When wurtzite-derived Mg<sub>2</sub>PN<sub>3</sub> is calculated with HSE, the a-axis lattice constant is 9.708 Å, the lattice constant b is 5.645 Å and the c-axis length is 4.705 Å. Experimentally, Mg2PN3 (Cmc21) has a = 9.759, b = 5.635, c = 4.743 Å (diffraction, on the paper's own axes).
When K<sub>Ba</sub> (8-fold site) in IrBa<sub>4</sub>O<sub>6</sub> [R-3c] (1 out of 16) is calculated with r²SCAN, the a-axis lattice constant is 10.25 Å, the c-axis length is 12.64 Å, the ⟨d⟩ from the doped site to its 8 NNs is 2.875 Å and the relative variation of the volume per atom is 0.186 %.
We ran r²SCAN on Ba<sub>K</sub> in RuYKH<sub>6</sub> [F-43m] (1 out of 8) and found that its a-axis lattice constant is 7.326 Å, its ⟨d⟩ from the doped site to its 12 NNs is 2.634 Å and its relative variation of the volume per atom is 1.676 %.
We ran r²SCAN on Sn substituting for Bi (site 2 of 2) in CaBi2ZrO6 [R3] (1 in 8) and found that its a-axis lattice constant is 5.906 Å, its c-axis length is 14.78 Å, its ⟨d⟩ from the doped site to its 6 NNs is 2.321 Å and its relative variation of the volume per atom is -1.546 %.
We ran r²SCAN on Ge<sub>In</sub> (site 1 of 2) in InCsBr<sub>3</sub> [R-3] (1 out of 6) and found that its a-axis lattice constant is 8.046 Å, its c-axis length is 19.78 Å, its ⟨d⟩ from the doped site to its 6 NNs is 2.745 Å and its relative variation of the volume per atom is -3.243 %.
We ran r²SCAN on C substituting for N (site 4 of 7) in Hf4Zr2TiN7 [R3m] (14.3% C) and found that its a-axis lattice constant is 3.207 Å, its ⟨d⟩ from the doped site to its 6 NNs is 2.274 Å and its relative variation of the volume per atom is 1.232 %.
When K substituting for Rb in cubic elpasolite Rb2NaHoF6 (1 in 6) is calculated with GGA-PBEsol (remark: doubtful: the cells may be in different spin or electronic states, so their differences needn't come from the stated change), the a-axis lattice constant is 8.828 Å, the ⟨d⟩ from the doped site to its 12 NNs is 3.113 Å and the relative variation of the volume per atom is -0.323 %.
When Pd<sub>Ta</sub> in tantalum pentoxide [Cmmm] (Pd doping level: 12.5%) is calculated with r²SCAN, the a-axis lattice constant is 3.859 Å, the lattice constant b is 12.92 Å, the c-axis length is 3.848 Å, the ⟨d⟩ from the doped site to its 6 NNs is 1.963 Å and the relative variation of the volume per atom is -0.555 %.